PBEsol predicts that VWCP in R3m has an enthalpy of formation of -0.39 eV/atom.

PBE predicts that NaCl-type SrS (+0.5% uniaxial strain parallel to [001]) (remark: doubtful) has an electron effective mass m* of 0.40 m_0.

LDA gives cassiterite (SnO2) ((001) in-plane biaxial strain of +2.25%) an electron effective mass m* of 0.17 m_0. As measured, unstrained SnO2 (P42/mnm) has an electron mass of 0.3 m_e (density-of-states).

RPBE gives AlB2-type MgB2 in P6/mmm, no. 191 an average volume per atom of 9.9 Å3/atom. In experiments on MgB2 (P6/mmm), the volume is 9.68 Å³/atom (diffraction).

PET-OMAD-S (machine-learned potential) gives BaGaGeH in P3m1, no. 156 (remark: without LO-TO splitting) a maximum zone-center phonon frequency (no LO-TO splitting) of 1136 cm^-1.

GFN1-xTB (tight binding) predicts that GaN ((11-20) in-plane biaxial strain of -0.8%) has an average volume per atom of 12.8 Å3/atom. Experiment gives unstrained GaN (P63mc) a volume of 11.52 Å³/atom (diffraction).

PET-OMat-S (machine-learned potential) predicts that HfNbC2 in P4/mmm, no. 123 (remark: without LO-TO splitting) has a maximum zone-center phonon frequency (no LO-TO splitting) of 599 cm^-1.

LDA gives H2CdO2 in P-3m1, no. 164 ((0001) in-plane biaxial strain of -0.8%) a hole effective mass (harmonic mean over directions) of 1.033 m_0, an energy relative to the unstrained structure of 0.768 meV per atom and an average of the two in-plane principal stresses (tension taken as positive) of -1.354 GPa.

LDA gives YGaN2 in I-42d, no. 122 an average volume per atom of 12.8 Å3/atom.

PBEsol predicts that B2PSb in P-4m2, no. 115 has an average volume per atom of 14.5 Å3/atom.

HSE06 predicts that ZrPtSi in F-43m, no. 216 has a theoretical bandgap of 1.81 eV.

GW (G0W0 from PBE) gives LiNbO2 in P63/mmc a theoretical bandgap of 2.42 eV.

PET-OMat-S (machine-learned potential) gives GaAlP2 in P3m1, no. 156 an average volume per atom of 20.9 Å3/atom.

PBE predicts that zinc-blende ZnS in F-43m has an average volume per atom of 20.1 Å3/atom. As measured, it has a volume of 19.09 Å³/atom (diffraction).

PBEsol+D3 gives hexagonal Li3P in P63/mmc (+2% biaxial strain in the (0001) plane, other dimensions held) a minimum optical phonon frequency ω_min at the Γ point (imaginary modes negative) of 123.0 cm^-1.

PBEsol predicts that γ-MoC in P-6m2 (at 20 GPa) has a lattice parameter along the a axis of 2.840 Å, a unit-cell parameter c of 2.770 Å, a D_calc of 9.267 g cm⁻³, an average distance from each atom to its closest neighbor of 2.146 Å, a shortest C nearest-neighbour distance of 2.146 Å and a d_max from C to its first coordination shell of 2.146 Å. Experiment gives MoC (γ, hexagonal, P-6m2) at ambient pressure a = 2.898, c = 2.809 Å (possibly oxygen-stabilised) and a density of 8.7 g/cm³.